GGA-PBEsol gives Pd5IrAg2 (space group P2/m) a density of states N(E) averaged over approximately E<sub>F</sub> ± 0.2 eV of 1.236 states/eV per atom, an isotropic shear modulus μ (Hill approximation) of 68.19 GPa, a VRH-averaged elastic modulus E of 183.4 GPa, a ν (Hill average) of 0.344, a polycrystalline longitudinal sound velocity of 4.685 km/s and a transverse elastic wave velocity in the polycrystal of 2.282 km/s. AFQMC predicts that potassium hydrogen sulfide (space group P2<sub>1</sub>/m, No. 11) has a cohesive energy of 3.009 eV per atom. SevenNet-l3i5 (machine-learned potential) predicts that In2Al3As4Sb (space group R3m) has an elastic tensor component C<sub>44</sub> of 20.46 GPa, a ν (Hill average) of 0.314, an empirically estimated Vickers hardness of 3.531 GPa, a polycrystalline longitudinal sound velocity of 4.408 km/s, a transverse elastic wave velocity in the polycrystal of 2.297 km/s and a θ<sub>D</sub>^el of 253.7 K. r2SCAN+SOC gives Zr3Te (space group Pm-3m) a ΔH<sub>f</sub> of -0.38 eV per atom. AM05 predicts that ZrSi2-type hafnium disilicide (at 16 GPa) has a V/N of 14.3 Å3/atom. As measured, HfSi2 (Cmcm) at ambient pressure has a volume of 16.23 Å³/atom (diffraction). GGA-PBEsol gives B<sub>2</sub>GaAl<sub>2</sub>N<sub>5</sub> (space group I-4m2, No. 119) a ΔH<sub>f</sub> of -0.94 eV per atom. r²SCAN gives Ca3La4O9 (space group R32) a m<sub>e</sub>* of 0.55 mₑ. PET-OMat-S (machine-learned potential) gives NbMnRuIr (space group F-43m, No. 216) (+0.5% (111) biaxial strain) (remark: without LO-TO splitting) an ω<sub>max</sub>(Γ) of 216 cm^-1. MACE-MPA-0 (machine-learned potential) gives ScAgSn (space group P-6m2) a ΔH<sub>f</sub> of -0.42 eV per atom. PET-OMat-S (machine-learned potential) predicts that SrCu<sub>2</sub>GeS<sub>2</sub>Se<sub>2</sub> (space group C2, No. 5) has a ΔH<sub>f</sub> of -0.72 eV per atom. LDA predicts that InY<sub>2</sub>Ag (space group P4/mmm, No. 123) has a lowest zone-center optical phonon frequency (negative if imaginary) of 92.48 cm^-1. vdW-DF3-opt1 predicts that SrCa<sub>2</sub>SSe<sub>2</sub> (space group Immm, No. 71) (remark: doubtful) has a m<sub>e</sub>* of 0.39 mₑ. mBEEF predicts that PbSi<sub>4</sub>C<sub>5</sub> (space group I-4m2, No. 119) has a ΔH<sub>f</sub> of 0.12 eV per atom. r²SCAN predicts that Zn<sub>2</sub>AlBiO<sub>6</sub> (space group R3, No. 146) has a lowest zone-center optical phonon frequency (negative if imaginary) of 107.3 cm^-1. r²SCAN predicts that HfPbGe<sub>2</sub>O<sub>8</sub> (space group Pmmm, No. 47) has a V/N of 11.3 Å3/atom. GGA-PBEsol predicts that CdScSe<sub>2</sub> (space group P4/mmm, No. 123) has a ρ of 6.082 g/cm3, an average nearest-neighbor distance of 2.760 Å, a lattice parameter a of 3.904 Å, a lattice parameter c of 5.649 Å and a mean Cd-site bond distance (CN = 6) of 2.782 Å.